First-principles data

In experiments on unstrained LiH (Fm-3m), the electronic permittivity is 3.61 and the refractive index is 1.9847 (at 589.2 nm, 298 K, prism refraction). When LiH [No. 160] ((0001) in-plane biaxial strain of -3%) is calculated with r2SCAN+D4, the min. optical phonon freq. at Γ (imag. as negative) is 232.1 cm⁻¹, the one-third of the trace of the high-frequency dielectric tensor is 3.818, the polarization-averaged long-wavelength refractive index is 1.954 and the birefringence (n_e − n_o) is 0.030.
When HfNbFe [No. 74] is calculated with SG4 (remark: without LO-TO splitting), the highest phonon wavenumber at q = 0 (without LO–TO splitting) is 322 cm⁻¹.
When CaRuAl2 [P4/mmm] is calculated with DFT-HSE06, the elastic Debye temperature θ_D is 495.2 K.
We ran HSE12s on HfNi2Si2 [I4/mmm] (remark: without LO-TO splitting) and found that its highest phonon wavenumber at q = 0 (without LO–TO splitting) is 499 cm⁻¹.
We ran DFT-PBEsol on Al3P2Bi [No. 115] and found that its single-crystal elastic constant C44 is 40.71 GPa, its Poisson's ratio from the Hill-averaged bulk and shear moduli is 0.298, its polycrystalline longitudinal elastic wave velocity v_l is 5.197 km s⁻¹, its v_t (polycrystal) is 2.788 km s⁻¹ and its elastic Debye temperature θ_D is 322.4 K.
We ran DFT (LDA) on LiNa2CuO2 [I4/mmm] (remark: doubtful: it includes the strain energy of another functional's geometry) and found that its E_form is -1.3 eV/atom.
We ran SCAN+rVV10 on YScSb2 [No. 166] and found that its near-Fermi-level density of states (DOS, window half-width ≈ 0.2 eV) is 0.145 states/eV per atom.
When La4ZrPb3O4 [I4mm] is calculated with DFT-PBEsol, the D_calc is 7.809 g/cm³, the nearest-neighbor distance averaged over all atoms is 2.586 angstrom, the lattice parameter a is 5.760 angstrom, the cell parameter along the c axis is 17.08 angstrom and the average distance from the Zr site to its 4 nearest neighbors is 3.003 angstrom.
We ran DFT-PBEsol on K2Y2SeS3 [No. 8] (remark: doubtful: it relaxed to a cell whose proportions differ from the given one's by over 8%) and found that its E_form is -1.9 eV/atom.
We ran DFT-PBEsol on Ga3NPAs [No. 156] (under 5 GPa pressure) and found that its relative volume change is -4.839 %.
When RuIrAu2 [No. 119] is calculated with DFT-HSE06, the elastic Debye temperature θ_D is 250.4 K.
When HgSbP [No. 160] (lattice parameters set to HgAsP values) is calculated with DFT-PBEsol, the near-Fermi-level density of states (DOS, window half-width ≈ 0.2 eV) is 0.321 states/eV per atom and the mean Fermi speed is 4.692 10⁵ m/s.
We ran DFT-r2SCAN on HfV3N2 [No. 38] (lattice parameters set to HfZr3N2 values) (remark: doubtful; without LO-TO splitting) and found that its highest phonon wavenumber at q = 0 (without LO–TO splitting) is 423 cm⁻¹.
We ran MACE-MPA-0 (machine-learned potential) on BaMgCu2Si2 [No. 164] and found that its incompressibility is 62 GPa.
When CaPbCdO2Cl2 [No. 8] is calculated with MS-B86bl, the V/N is 22 Å³/atom.
When TaNb3Pt4 [Fmm2] is calculated with DFT-PBEsol, the E_form is -0.7 eV/atom.